We ran WC on the (110) surface plane of BaCa intermetallic [No. 221] (t_film = 13.1 Å) and found that its electron work function is 1.1 eV.
We ran DFT-PBEsol on the (010) surface of WP2 [Cmc21] (22.3 Å film) and found that its electron work function is 5.0 eV.
We ran RPBE on a (100) film of RuO2 (about 11 Å thick) and found that its electron work function is 5.5 eV.
When the (11-20) surface plane of molybdenum phosphide (MoP) [No. 194] (t_film = 12.9 Å) is calculated with DFT-r2SCAN, the electron work function is 4.6 eV.
We ran DFT-PBEsol on the (001) surface plane of Co2Cu2Al intermetallic [No. 139] (t_film = 7.3 Å) and found that its electron work function is 4.4 eV.
We ran DFT (LDA) on a nanosheet of 1T-titanium diselenide (4-layer) and found that its electron work function is 5.6 eV.
When the (10-10) surface plane of zirconium tantalum carbide (ZrTa2C3) [No. 164] (t_film = 5.5 Å) is calculated with DFT-PBEsol, the electron work function is 4.6 eV.
When the (001) surface of ZrSi2 [Fddd] (11.2 Å film) is calculated with RPBE, the electron work function is 3.2 eV. Measurements on ZrSi2 (Cmcm) find a work function of 3.9 eV (approximate mid-value of reported values).
When the (11-20) surface of TiMoN2 [P-6m2] (8.5 Å film) is calculated with DFT-PBEsol, the electron work function is 4.1 eV.
We ran vdW-DF-cx on a nanosheet of tantalum tungsten sulfide (TaWS4) [No. 8] (1 monolayer) and found that its electron work function is 6.0 eV.
When the (110) surface plane of LiCdPtSn intermetallic [No. 216] (t_film = 4.6 Å) is calculated with DFT-r2SCAN, the electron work function is 4.1 eV.
When hexagonal tantalum disilicide(0001) (t_film = 4.4 Å) is calculated with r2SCAN+rVV10, the electron work function is 4.4 eV. In the lab, TaSi2 (P6222) shows a work function of 4.71 eV (298 K).
We ran DFT-r2SCAN on the (11-20) surface plane of iron palladium (FePd) [No. 166] (t_film = 6.8 Å) and found that its electron work function is 4.3 eV.
When Ga2InAsSb2(100) [No. 119] (t_film = 5.5 Å) is calculated with DFT-PBEsol, the electron work function is 4.4 eV.
We ran DFT-r2SCAN on the (100) surface plane of MgSc2Ga2 intermetallic [No. 127] (t_film = 3.6 Å) and found that its electron work function is 3.5 eV.
When a thin film exposing the (10-10) face of lanthanum (La) (≈10 Å thick, La → Y substitution at the outermost La sites) is calculated with r2SCAN+rVV10, the electron work function is 3.4 eV.
We ran LDA+SOC on 2H-silver(0001) (t_film = 14.4 Å) and found that its electron work function is 4.8 eV. As measured, Ag (Fm-3m) has a work function of 4.52 eV.
When Ga2CO(11-20) [No. 156] (t_film = 9.9 Å) is calculated with PBEsol+D3(BJ) (remark: doubtful), the electron work function is 5.0 eV.
We ran DFT (LDA) on the (101) surface plane of cobalt nickel silicide (CoNiSi4) [No. 123] (t_film = 6.2 Å) and found that its electron work function is 5.1 eV.
When CaF2-type nickel disilicide(111) (t_film = 9.4 Å) is calculated with DFT-PBE, the electron work function is 4.4 eV. Experimentally, NiSi2 (Fm-3m) has a work function of 5.03 eV.
When a thin film exposing the (0001) face of ruthenium (Ru) (roughly 13 angstroms thick) is calculated with DFT-PBE, the electron work function is 5.1 eV.
When a nanosheet of TaNbTe2Se2 is calculated with DFT-PBE, the electron work function is 5.2 eV.
When Ta3CN2(010) [No. 38] (t_film = 18.3 Å) is calculated with DFT-PBEsol, the electron work function is 4.5 eV.
We ran DFT-PBE on the (110) surface plane of TaRuNiAl intermetallic [No. 99] (t_film = 8.6 Å) and found that its electron work function is 4.4 eV.
When the (100) surface of rutile VO2 [P42/mnm] (6.9 Å film) is calculated with DFT-PBE, the electron work function is 5.8 eV. Measurements on VO2 (P21/c) find a work function of 4.81 eV.
We ran DFT-r2SCAN on a nanosheet of 1T-tantalum diselenide (1 monolayer) and found that its electron work function is 4.7 eV. Experimentally, TaSe2 (P63/mmc) has a work function of 5.5 eV (film, 4 layers, in-situ ultraviolet photoemission).
When the (001) surface of rock-salt VC [Fm-3m] (10.3 Å film) is calculated with DFT (LDA), the electron work function is 4.8 eV. In experiments on VC (Fm-3m), the work function is 3.85 eV (298 K).
We ran DFT-PBE on Ni2GeSi(100) [No. 4] (t_film = 13.8 Å) and found that its electron work function is 4.4 eV.
When the (001) surface plane of yttrium phosphide (YP) [No. 225] (t_film = 22.4 Å) is calculated with DFT-PBEsol, the electron work function is 4.2 eV.
When a nanosheet of Nb3SnSe6S2 is calculated with DFT-PBEsol, the electron work function is 5.2 eV.
When a nanosheet of rhombohedral graphite (carbon) [No. 166] (3-layer) is calculated with HSE03 (remark: doubtful), the electron work function is 4.3 eV. Measurements on C (P63/mmc) find a work function of 4.8 eV (film, 7 layers, Kelvin probe force microscopy in ultra-high vacuum).
When the (11-20) surface plane of CoFe intermetallic [No. 187] (t_film = 7.5 Å) is calculated with DFT-PBE (remark: not the ground state), the electron work function is 4.1 eV.